Computed values

| formula | space group | system | theory | mean atomic volume [Å³/atom] | experiment |
|---|---|---|---|---|---|
| orthorhombic NiPd<sub>8</sub>In<sub>3</sub> | Fmmm, orthorhombic | - | DFT-r2SCAN | 15.7 | - |
| monoclinic Ba<sub>2</sub>TiF<sub>6</sub> | P2<sub>1</sub>, monoclinic | - | r2SCAN+U | 17.4 | - |
| wurtzite BeTe | P6<sub>3</sub>mc, hexagonal | - | r2SCAN+rVV10 | 22.4 | - |
| orthorhombic Bi<sub>2</sub>Ga<sub>4</sub>O<sub>8</sub>(O<sub>2</sub>) | P2<sub>1</sub>2<sub>1</sub>2, orthorhombic | - | r2SCAN+rVV10 | 12.6 | - |
| monoclinic PtSn<sub>3</sub>O<sub>3</sub>(O<sub>2</sub>) | Pc, monoclinic | - | r2SCAN+rVV10 | 14.4 | - |
| FeInMoO6 | P21 | - | DFT-HSE06 | 13.0 | - |
| tetragonal Y<sub>2</sub>Ge | I4/mmm, tetragonal | - | DFT-r2SCAN | 25.7 | - |
| tetragonal AuAs<sub>3</sub> | I-42d, tetragonal | - | r2SCAN+rVV10 | 24.0 | - |
| monoclinic PtAu<sub>2</sub>MoO<sub>6</sub> | P2<sub>1</sub>/m, monoclinic | treated as non-magnetic | DFT-r2SCAN | 14.8 | - |
| orthorhombic MnGeBO<sub>5</sub> | Pnma, orthorhombic | - | r2SCAN+U | 10.3 | - |
| triclinic ScNbO<sub>3</sub> | P-1, triclinic | - | DFT-r2SCAN | 11.9 | - |
| cubic SrN<sub>2</sub> | Pa-3, cubic | - | DFT-r2SCAN | 17.1 | - |
| orthorhombic GeVO<sub>4</sub> | Cmmm, orthorhombic | - | r2SCAN+U | 9.6 | - |
| monoclinic V<sub>2</sub>O<sub>5</sub> | C2, monoclinic | - | r2SCAN+rVV10 | 11.5 | V2O5 (Pmmn): volume 12.91 Å³/atom (diffraction) |
| orthorhombic Ta<sub>2</sub>Mn<sub>3</sub>Fe | Cmcm, orthorhombic | - | DFT-r2SCAN | 13.6 | - |
| Nb4Si3 | I-43d | - | DFT-r2SCAN | 16.3 | - |